First-principles data

The (010) facet of ordered Mg0.5Zn0.5O (Cmmm) (11.6 Å film) was studied in rigid-ion Morse (force field), where its surface energy γ equals 2.92 J m⁻².
Within LDA, a sheet of SnGeBi4Te8 (C2/m) (2 layers) is found to have an IP of 5.15 eV.
A neutral vacancy on the Nb sublattice (3-fold site) in Nb3AlC2 (P6_3/mmc) (48-atom cell) was studied in PBEsol, where its N(E) within ~0.4 eV of E_F equals 0.305 states/eV per atom.
Within PBE, a sheet of NbSSe (R3m) (4 layers) is found to have a N(E) within ~0.2 eV of E_F of 0.887 states/eV per atom.
Within HSE06@PBE, an isolated sheet of CaCdCl4 (C2/m) (2 layers) is found to have an IP of 8.98 eV.
Within vdW-DF-C09, a neutral interstitial F atom in ordered MoSe1.5Te0.5 (P3m1) (24-atom cell, from the pure elements) (remark: doubtful: it includes the strain energy of another functional's geometry) is found to have a defect formation enthalpy ΔH_f of -0.27 eV.
Mg-site Li in η-MgZn2 (P6_3/mmc) (8.33% Li) was studied in r2SCAN, where its N(E) within ~0.4 eV of E_F equals 0.235 states/eV per atom.
Se-site Bi in 2H β-GaSe (under -0.8% of biaxial strain in the (0001) plane, 25% Bi) was studied in r2SCAN+D3(BJ), where its theoretical energy gap between occupied and unoccupied states equals 0.000 eV.
A neutral Li interstitial in La5YO9 (Cm) (30-atom cell) was studied in HSEsol, where its theoretical max. energy gap near E_F equals 4.063 eV, its theoretical energy gap between occupied and unoccupied states equals 0.827 eV, its total magnetic moment per cell equals 1 μB and its maximum site-projected spin moment equals 0.031 μB.
hexagonal CdTe was studied in PBE, where its unit cell dimension a equals 4.675 Å and its unit cell dimension c equals 7.665 Å. As measured, it has a = 4.57, c = 7.47 Å.
Within rVV10, a film with its surfaces parallel to the (001) planes of PbS (about 12 Å thick) is found to have an electron affinity (EA) of 3.27 eV.
LaSc4InN6 (C2/m) was studied in PBEsol, where its average volume per atom equals 12.6 A^3/atom.
Within PBEsol, the (10-10) facet of PbSnS2 (R-3m) (8.3 Å film) is found to have a surface energy γ of 0.41 J m⁻².
Within PBE, Lu2GaAlO6 (C2/m) is found to have a mean bond length at the Lu site for 4-fold coordination of 2.204 Å.
Within r2SCAN, a neutral vacancy on the Hf sublattice (next to 6 N) in Hf5C3N2 (R-3m) (30-atom cell, from the pure elements) is found to have a defect formation enthalpy ΔH_f of 2.44 eV.
N-site Si in CuAu-ordered Ga0.5Al0.5N (P-4m2) (6.25% Si) was studied in PBE, where its total magnetic moment per cell equals 0.999 μB and its maximum site-projected spin moment equals 0.200 μB.